DFT-HSE06 run on Er3GaS6 in #36 (remark: 4f levels left out) finished: calculated smallest direct gap = 3.10 eV [experimental value: band gap 3.08 eV (powder, optical absorption edge)]